{"compound": "ordered Sn0.5Si0.5O2", "space_group": "Cmmm", "system": "(100)-plane biaxial strain: +0.8%", "method": "GW (G₀W₀@PBE)", "calculated band-gap energy [eV]": 3.5}
{"compound": "orthorhombic germanium selenide", "system": "-0.75% uniaxial strain parallel to [001]", "method": "HSE06 hybrid DFT", "calculated band-gap energy [eV]": 1.4, "measured": "unstrained GeSe (Pnma): band gap 1.0 eV (single crystal, optical absorption)"}
{"compound": "ordered Ga0.75Al0.25P", "space_group": "P3m1", "method": "HSE06@PBE", "calculated band-gap energy [eV]": 2.1}
{"compound": "Si2GeN4", "space_group": "P2_1/m", "system": "+2% strain along [010], no Poisson relaxation", "method": "DFT (PBEsol)", "hole conductivity effective mass (directional harmonic mean) [m_e]": 1.073, "energy difference ΔE with respect to the unstrained lattice [meV atom⁻¹]": 6.502, "tension-positive uniaxial stress [GPa]": 9.213}
{"compound": "HfFeAs", "space_group": "Pnma", "method": "DFT (PBE)", "magnetization M [μB/atom]": 0.0}
{"compound": "cubic barium stannate", "space_group": "Pm-3m", "method": "HSE06@PBE", "calculated smallest direct gap [eV]": 3.055, "measured": "smallest direct gap 3.5 eV (cubic perovskite, approximate)"}
{"compound": "rhodium(III) oxide", "space_group": "R-3c", "system": "(10-10)-plane biaxial strain: +1.5%", "method": "MACE-MPA-0+D3(BJ) (machine-learned potential)", "average volume per atom [Å3/atom]": 11}
{"compound": "Hf2Ta3C5", "space_group": "R-3m", "system": "+0.5% uniaxial strain parallel to [1-100]", "method": "RPBE", "calculated band-gap energy [eV]": 0.0}
{"compound": "SnGe2S3", "space_group": "Immm", "method": "PET-OMat-S (machine-learned potential)", "lowest zone-center optical phonon frequency (negative if imaginary) [1/cm]": -127.3}
{"compound": "HfMoSe4", "space_group": "P-3m1", "system": "(0001)-plane biaxial strain: -0.75%", "method": "PBE+D3(BJ)", "average volume per atom [Å3/atom]": 22}
{"compound": "ordered Ge1.5Si1.5N4", "space_group": "C2", "system": "same cell size and shape as Hf3Si3N8", "method": "PW91", "calculated smallest direct gap [eV]": 1.721}
{"compound": "AgCrHfS4", "space_group": "P2/m", "method": "DFT-LDA", "highest spin moment of any atom [Bohr magnetons]": 2.617}
{"compound": "ordered Ta0.5Nb0.5N", "space_group": "Imm2", "method": "MACE-MPA-0 (machine-learned potential)", "G_H [GPa]": 145.1, "E_VRH [GPa]": 380.8, "Poisson's ratio (Hill)": 0.312, "longitudinal wave velocity of the polycrystalline aggregate [km/s]": 6.811, "S-wave velocity of the polycrystalline material [km/s]": 3.562, "Debye temperature from elastic constants [K]": 534.1}
{"compound": "Hf2TiN2O", "space_group": "I4/mmm", "system": "P = 16 GPa", "method": "DFT (PBEsol)", "volume change [%]": -5.050}
{"compound": "PdAu2In3", "space_group": "R3m", "system": "ε_biax = +1.5% in the (0001) plane, all other strains zero", "method": "DFT (PBE)", "remark": "doubtful", "energy difference ΔE with respect to the unstrained lattice [meV atom⁻¹]": 4.777}
{"compound": "vacancy-ordered double perovskite cesium hexabromopalladate(IV)", "space_group": "Fm-3m", "method": "DFT (PBE)", "m_e* [m_e]": 0.53}
{"compound": "TiTa4VC4", "space_group": "C2/m", "system": "(001)-plane biaxial strain: -1%", "method": "PET-OMat-S (machine-learned potential)", "average volume per atom [Å3/atom]": 12}
{"compound": "Er4CrGa12", "space_group": "Im-3m", "method": "DFT (PBE)", "unit-cell parameter a [Å]": 8.587}
{"compound": "Fe2SbPSe6", "system": "sheet", "method": "r2SCAN meta-GGA", "highest spin moment of any atom [Bohr magnetons]": 1.156}
{"compound": "BeZnS2", "space_group": "I-42d", "method": "SevenNet-0 (machine-learned potential)", "G_H [GPa]": 38.41, "E_VRH [GPa]": 98.60, "C11 [GPa]": 112.2, "C12 [GPa]": 58.99, "C13 [GPa]": 58.25, "C33 [GPa]": 108.3}
{"compound": "rutile tin dioxide", "space_group": "P4_2/mnm", "method": "PBE+D3", "average volume per atom [Å3/atom]": 13, "measured": "volume 11.92 Å³/atom (diffraction)"}
{"compound": "211 MAX phase Nb2AlC", "system": "P = 3 GPa", "method": "DFT (PBE)", "lowest zone-center optical phonon frequency (negative if imaginary) [1/cm]": 84.92}
{"compound": "PbSi4C5", "space_group": "R3m", "system": "(0001)-plane biaxial strain: -1.2%", "method": "DFT (PBE)", "average volume per atom [Å3/atom]": 12}
{"compound": "NiFe", "space_group": "R-3m", "system": "(0001)-plane biaxial strain: +0.5%", "method": "DFT (PBEsol)", "remark": "doubtful", "energy difference ΔE with respect to the unstrained lattice [meV atom⁻¹]": 0.613}